Calculated properties

crystal; space group; case; experiment; theory; calculated largest eigenvalue gap in the neighborhood of the Fermi level [eV]; calculated E_gap (HOMO-LUMO) [eV]
diamond cubic Si; Fd-3m; neutral H interstitial, 32-atom cell; undoped Si (adamantine, Fd-3m): band gap = 1.12 eV (300 K); GFN1-xTB (tight binding); 0.446; 0.000
trigonal Se; P3₁21; P substitutional, 1 of 27 replaced; undoped Se (hexagonal selenium, P3121): band gap = 1.8 eV (quoted experimental value); PBE+D3(BJ); 0.464; 0.000
ordered CdS₀.₆Se₀.₄; I4̄m2; Ag at the Cd position (next to 2 S and 2 Se), with 10% silver; -; DFT-PBEsol; 0.556; 0.000
SnGeSi4N8; Pm; -; -; DFT-r2SCAN; 3.259; 3.259